Calculated properties

Formula; Symmetry; System; experiment; Functional; Result
LaPd4Zn; P-6m2; -; -; SevenNet-0 (machine-learned potential); Debye temperature from elastic constants 213.4 K
Ti3Co13; P-6m2; at 16 GPa; -; GGA-PBEsol; cell volume per atom 10.3 A^3/atom
AlB3N4; Amm2; -; -; TPSSh; theoretical energy band gap 5.69 eV
Ba2Cu4Sn3Bi; P-4m2; -; -; r²SCAN; cell volume per atom 24.1 A^3/atom
ZrTiGe2O8; I-4; -1.2% (001) biaxial strain; -; SevenNet-0 (machine-learned potential); "energy relative to the unstrained structure 3.869 meV atom⁻¹; direction-averaged in-plane stress σ_ip (positive for tension) -5.038 GPa"
SbCr2AlO6; R3; -; -; MACE-MPA-0+D3(BJ) (machine-learned potential); "single-crystal elastic constant C44 69.84 GPa; Poisson's ratio (Voigt–Reuss–Hill average) 0.338; longitudinal sound speed in the polycrystalline material 7.125 km s⁻¹; speed of sound (shear waves, polycrystal) 3.528 km s⁻¹; Debye temperature from elastic constants 532.1 K"
HgCd2S2Se; I4mm; -; -; GGA-PBEsol; cell volume per atom 20.9 A^3/atom
Cs2RhF6; P-3m1; -; -; GGA-PBEsol; bulk modulus 21 GPa
C2N2S; Pbca; -; -; HSE06+D3(BJ); theoretical energy band gap 4.93 eV
strontium metaniobate; Pmma; -; -; r²SCAN; E_form -3.09 eV per atom
Cr3C; Pnma; -; -; LDA; near-Fermi-level density of states (DOS, window half-width ≈ 0.4 eV) 0.837 states/eV per atom
C28H30O2S2; P-1; -; -; HSE06+D3; "theoretical lowest direct bandgap 1.662 eV; hole effective mass (harmonic mean over directions) 2.626 m0"
Cd3MgS2Te2; Pmm2; -1.6% biaxial strain in the (100) plane; -; r²SCAN; cell volume per atom 28.9 A^3/atom
PbSiCl6; Fm-3m; -; -; HSEsol+SOC; theoretical lowest direct bandgap 2.846 eV
TaNb2Mo13; P4/mmm; -; -; LDA (VWN); theoretical energy band gap 0.00 eV
YHCl2; P63/mmc; -; -; LDA (VWN); average electron effective mass 0.74 m0
CsNa2As; Fm-3m; -; -; PET-OMat-S (machine-learned potential); cell volume per atom 29.7 A^3/atom
chalcopyrite MgSiN2; I-42d; -; MgSiN2 (Pna21): static permittivity = 10 (powder); GGA-PBEsol; ε_s 9.0
pyrite-type palladium diselenide; -; uniaxial strain ε = +1% along [010]; -; TM; "energy relative to the unstrained structure 0.109 meV atom⁻¹; tension-positive uniaxial stress 0.209 GPa"
MnRuCl6; C2/m; -; -; r²SCAN+rVV10; "crystal density 3.369 g/cm3; ⟨d_NN⟩ 2.346 angstrom; lattice parameter a 6.039 angstrom; lattice constant b 10.57 angstrom; c-axis lattice parameter 6.019 angstrom; lattice angle β of the conventional cell 108.9 deg"
BaYNaSe3; Cmcm; -; -; HSE; theoretical energy band gap 2.40 eV
Lu9Al3O2; P-3m1; -; -; PET-OMat-S (machine-learned potential); bulk modulus 74 GPa
MoPt2S4Te2; C2/m; -; -; TASK; largest local spin magnetic moment μ_spin 1.846 μ_B
LiTaTe2; P63/mmc; -; -; optB88-vdW; wavenumber of the lowest-lying optical phonon at the Brillouin zone centre (negative if imaginary) 33.42 cm⁻¹
Ti2N2Se; P63/mmc; -; -; SevenNet-l3i5 (machine-learned potential); wavenumber of the lowest-lying optical phonon at the Brillouin zone centre (negative if imaginary) 57.26 cm⁻¹
ordered Si0.5Sn0.5; I-4; -0.8% (001) biaxial strain; -; GLLB-SC; theoretical lowest direct bandgap 1.363 eV
InAl5AsSb5; P3m1; -; -; SevenNet-l3i5 (machine-learned potential); E_form -0.20 eV per atom
CuHgAlTe3; Cm; -; -; M06-SX; theoretical lowest direct bandgap 1.286 eV
Ga3BAs4; Cm; -; -; AM05; theoretical lowest direct bandgap 0.383 eV
SrCaNI; P-6m2; -; -; GGA-PBEsol; E_form -1.29 eV per atom
Pt4CoAl5; P4/mmm; -; -; LDA; near-Fermi-level density of states (DOS, window half-width ≈ 0.2 eV) 0.430 states/eV per atom
K2PdHg2Cl8; C2/m; -; -; LDA; theoretical energy band gap 1.63 eV